DFT results

| crystal | symmetry | system | method | remark | result | measured |
|---|---|---|---|---|---|---|
| t-HfO2 | - | substitutional N on the O site, 1 in 16 | HSE06@PBE | - | calculated largest eigenvalue gap in the neighborhood of the Fermi level 3.441 eV; calculated gap between the highest occupied and lowest unoccupied levels 1.729 eV; net spin magnetisation per cell 1 μB; largest local magnetic moment (spin contribution) 0.231 μB | undoped HfO2 (phase not stated): band gap = 6.0 eV |
| rhombohedral Bi1 Sb1 Se2 Te1 | R3m | freestanding sheet, 2 layers | PBE+D3(BJ) | - | cleavage energy E_cl 0.44 J/m² | - |
| rhombohedral Al3 Ga1 O6 | R3 | substitutional Ge on the Ga site, 1 in 4 | DFT (PBEsol) | - | cell length a 4.855 Å; cell parameter along the c axis 13.16 Å; average bond length at the dopant site (6 nearest neighbors) 2.080 Å; relative change in mean atomic volume 1.085 % | - |
| monoclinic Ge1 N4 Si2 | Cc | neutral N vacancy defect (site 1 of 4), 28-atom cell | DFT (PBEsol) | - | avg. 1NN radial relaxation around the defect (+ outward, − inward) -0.077 Å; largest atomic shift in the host crystal 0.343 Å | - |
| hexagonal C2 Mo1 Si1 | P63mc | neutral native C interstitial, 32-atom cell | DFT (PBEsol) | - | density of states within about 0.4 eV of the Fermi energy 0.464 states/eV per atom | - |
| trigonal Al1 B2 P3 | P3m1 | substitutional Si on the Al site, 1 in 4 | PBE+D3 | doubtful: it includes the strain energy of another functional's geometry | substitution energy E_sub 0.50 eV | - |
| trigonal Al1 Ga3 In2 P6 | P3m1 | neutral Ga vacancy defect (site 3 of 3), 36-atom cell | HSE06+D4 | doubtful: the moment doesn't fit the electron count, so bands are partly filled on this k-mesh | calculated largest eigenvalue gap in the neighborhood of the Fermi level 1.020 eV; calculated gap between the highest occupied and lowest unoccupied levels 0.000 eV; net spin magnetisation per cell 2 μB; largest local magnetic moment (spin contribution) 0.290 μB | - |
| rhombohedral Cr1 Fe1 O3 | R32 | substitutional Mn on the Cr site, 1 in 8 | SCAN | - | calculated largest eigenvalue gap in the neighborhood of the Fermi level 0.761 eV; calculated gap between the highest occupied and lowest unoccupied levels 0.000 eV | undoped Cr1 Fe1 O3 (alloy, R-3c): band gap = 1.67 eV (diffuse reflectance at room temperature) |
| TaNbO5 | Pm | neutral Nb vacancy, 28-atom cell | DFT (PBEsol) | - | avg. 1NN radial relaxation around the defect (+ outward, − inward) 0.346 Å; largest atomic shift in the host crystal 1.376 Å | - |
| Li2CuO2 | Immm | (010) surface, 5.4 Å film | DFT (LDA) | - | magnetic moment 0.18 μ_B/atom | - |
| MoSn2 | P6222 | - | DFT (LDA) | - | ΔH_f 0.10 eV per atom | - |
| hexagonal Se4 Ta1 W1 | P-6m2 | substitutional Sb on the Se site (next to 3 W), under +0.5% of biaxial strain in the (0001) plane, 1 in 16 | DFT (PBE) | doubtful | density of states within about 0.4 eV of the Fermi energy 0.454 states/eV per atom | - |
| CsCl-type TiZn | - | neutral Zn antisite on the Ti site, 32-atom cell, Zn-rich | WC | doubtful: it includes the strain energy of another functional's geometry | formation enthalpy 0.17 eV | - |
| CaB3C3 | R3m | - | DFT (r2SCAN) | - | density of states within about 0.4 eV of the Fermi energy 0.302 states/eV per atom | - |
| berndtite (SnS2) | P-3m1 | freestanding sheet, 4 layers | hybrid DFT (HSE06) | - | E_vac − E_VBM 7.19 eV | SnS2 (P-3m1): ionisation energy = 6.44 eV (single crystal, 300 K, slight surface contamination, possible band bending, XPS) |
| hexagonal Mo1 S4 W1 | P-6m2 | substitutional Fe on the Mo site, 1 in 4 | hybrid DFT (HSE06) | doubtful | net spin magnetisation per cell 2 μB | - |
| CdAl2HfO6 | P-3m1 | - | MACE-MPA-0 (machine-learned potential) | - | ΔH_f -2.76 eV per atom | - |
| CoCuAl | I4mm | (110) surface, 8.0 Å film | PET-OMat-S (machine-learned potential) | - | specific surface energy 1.74 J/m² | - |
| monoclinic Cd2 Hg1 S1 Se4 Zn2 | Cm | - | PET-OMAD-S (machine-learned potential) | - | bulk modulus K 57 GPa | - |
| monoclinic Al2 Cu1(001) surface | C2/m | 4.5 Å film | DFT (PBEsol) | doubtful: it includes the strain energy of another functional's geometry | specific surface energy 0.98 J/m² | - |
| monoclinic Al1 Ga2 In2 P5 | Cm | - | B3LYP | - | calculated smallest valence-to-conduction band gap at the same k-point 2.465 eV | - |
| zinc-blende AlP | F-43m | neutral Al-on-P antisite, 32-atom cell | DFT (LDA) | - | net spin magnetisation per cell 1.998 μB; largest local magnetic moment (spin contribution) 0.696 μB | - |
| MoMn | Cmmm | (010) surface, 12.7 Å film | DFT (PBE) | doubtful: it includes the strain energy of another functional's geometry | specific surface energy 2.57 J/m² | - |
| hexagonal Hf1 Se1 Te1 | P-6m2 | substitutional W on the Hf site (next to 6 Se), 1 in 8 | DFT (LDA) | doubtful: it includes the strain energy of another functional's geometry | substitution energy E_sub 2.94 eV | - |
| monoclinic S1 Se2 Sn4 Te1 | Pm | freestanding sheet, 2 layers | DFT (LDA) | - | calculated E_g 0.38 eV | - |
| orthorhombic In1 Sb1(010) surface | Pmmn | 15.0 Å film | PET-OMat-S (machine-learned potential) | - | specific surface energy 0.26 J/m² | - |
| rutile-type SiO2(001) surface | - | 8.1 Å film | PET-OMat-S (machine-learned potential) | - | specific surface energy 2.44 J/m² | SiO2 (phase not stated): mean surface energy = 0.2577 J/m² (powder, filler surface in air, sum of dispersion and polar components, gravimetric wetting measurement) |
| trigonal C4 Nb1 Si3 | P3m1 | neutral Si vacancy defect (site 1 of 3), 32-atom cell, from the pure elements | DFT (PBEsol) | - | formation enthalpy 6.77 eV | - |
| monoclinic Co1 Ge1 Ir1 Si1 | P21 | neutral Ir antisite on the Co site, 32-atom cell | DFT (PBEsol) | - | avg. 1NN radial relaxation around the defect (+ outward, − inward) 0.048 Å; largest atomic shift in the host crystal 0.099 Å | - |
| trigonal Cd1 Mg1 S4 Zn2 | P3m1 | - | hybrid DFT (HSE06) | - | calculated E_g 3.05 eV | - |
| rhombohedral Al1 In1 Sb2(11-20) surface | R3m | 4.5 Å film | DFT (r2SCAN) | - | E_vac − E_VBM 5.17 eV | - |
| Ag1 Se1 | - | thin (110)-oriented layer, about 10 Å thick, with S for the outermost Se | r²SCAN+SOC | - | workfunction 6.06 eV | - |